Task: estimate the PBEsol result for the indium silicide InSi2 (R-3m).
Answer: elastic Debye temperature 301.2 K

As measured, CuI (marshite, sphalerite type, F-43m) at ambient pressure has a density of 5.71 g/cm³ (299 K, X-ray diffraction). As measured, CuI (zincblende (B3), F-43m) at ambient pressure has a = 6.04 Å (298 K).
Task: estimate the PBEsol result for zincblende copper(I) iodide (at a pressure of 0.5 GPa).
Answer: lattice constant a 5.918 Å, density 6.104 g/cm³, mean distance to the nearest neighbour 2.563 Å, shortest distance from I to its first shell of neighbours 2.563 Å, longest distance from I to its first shell of neighbours 2.563 Å and change in volume -0.942 %

Task: estimate the r2SCAN result for Be2SiGeP3Sb (P1).
Answer: calculated band gap 0.6 eV

Q: What does PBEsol+U give for the strontium zinc silicide SrZnSi (P63/mmc) (with the lattice vectors of BaZnSi)?
A: The density of states within about 0.2 eV of the Fermi level is 0.334 states/eV per atom.

Q: What does PBEsol give for Mn2Fe (C2/c)?
A: The lattice constant a is 7.361 Å, the lattice constant b is 4.232 Å, the lattice constant c is 4.609 Å, the density is 9.053 g/cm³, the mean distance to the nearest neighbour is 2.365 Å and the β of the conventional cell is 122.1 °.

Q: What does r2SCAN give for CaGaAlSe2S2 (P21)?
A: The volume is 25 Å³/atom.

Q: What does HSE06 give for the strontium iridium nickel phosphide SrIrNiP2 (I-4m2) (with the lattice vectors of CaIrNiP2)?
A: The density of states within about 0.2 eV of the Fermi level is 0.331 states/eV per atom.

Q: What does MS-B86bl give for Cu2IrAg (P4/mmm)?
A: The volume is 13 Å³/atom.

Task: estimate the PET-MAD-S 1.6 (machine-learned potential) result for 2H-gallium phosphide (uniaxial strain ∥ [11-20]: +1.6%, transverse dimensions constant).
Answer: energy relative to the unstrained cell 2.445 meV/atom and uniaxial stress, positive in tension 2.367 GPa

Task: estimate the SCAN+rVV10 result for intermetallic Au7Cu (Fmmm) (remark: doubtful: it includes the strain energy of another functional's geometry).
Answer: energy of formation 0.0 eV/atom

Task: estimate the HSE06 result for wolframite-type zinc molybdate ((100) biaxial strain, ε = -3%).
Answer: longest distance from Mo to its first shell of neighbours 1.861 Å and strain normal to the (100) plane 2.675 %

Q: What does HISS give for the yttrium tin nitride YSn2N3 (P-3m1) (remark: without LO-TO splitting)?
A: The top optical phonon is 551 cm-1.

Task: estimate the HSE06 result for Ni2Cu2Al (I4/mmm) (remark: doubtful: it relaxed to a cell whose proportions differ from the given one's by over 8%).
Answer: density of states within about 0.2 eV of the Fermi level 0.215 states/eV per atom

Task: estimate the PBEsol result for CaSeO4 (I-4).
Answer: bulk modulus 5 GPa

Task: estimate the MS0 result for intermetallic TaNbMo6 (P4/mmm).
Answer: volume 16 Å³/atom

Task: estimate the PBEsol result for WGe5C6 (C222) (at 12 GPa) (remark: without LO-TO splitting).
Answer: top optical phonon 806 cm-1

Task: estimate the MACE-MPA-0 (machine-learned potential) result for Nb5Ag (Cmmm) (-1.5% uniaxial strain along [100]).
Answer: lowest optical phonon at the zone centre (negative if imaginary) 74.76 cm⁻¹

Task: estimate the DD-RSH-CAM result for AlBF4 (I-42m) (on the lattice of GaBF4).
Answer: calculated band gap 6.8 eV

Q: What does PBEsol give for HfCo2Au (P4/mmm)?
A: The longitudinal speed of sound in a polycrystal is 4.917 km/s, the transverse speed of sound in a polycrystal is 2.750 km/s and the elastic Debye temperature is 379.7 K.

Experiment gives unstrained Fe3Ge (Pm-3m) an ordered moment of 2.2 μB (for Fe, by magnetisation measurements).
Task: estimate the optB88-vdW result for Fe3Ge (Fm-3m) (+1.2% uniaxial strain along [111]).
Answer: density of states within about 0.2 eV of the Fermi level 0.803 states/eV per atom, mean Fermi velocity 2.657 10⁵ m/s, spin polarisation near the Fermi level -22.60 %, largest spin moment on one atom 2.531 μB, energy relative to the unstrained cell 1.516 meV/atom and uniaxial stress, positive in tension 3.406 GPa

Task: estimate the TPSSh result for Ca4N2ClI (P-6m2) (at a pressure of 2 GPa).
Answer: calculated band gap 3.1 eV

Task: estimate the PBEsol result for Mg4N2BrI (R-3m).
Answer: energy of formation -0.9 eV/atom

Q: What does MACE-MPA-0 (machine-learned potential) give for In4As2NP (Cm) ([001] axis strained uniaxially by +1%)?
A: The volume is 25 Å³/atom.

Q: What does PET-OMat-S (machine-learned potential) give for TaZr2MoP4 (Pmm2)?
A: The energy of formation is -1.0 eV/atom.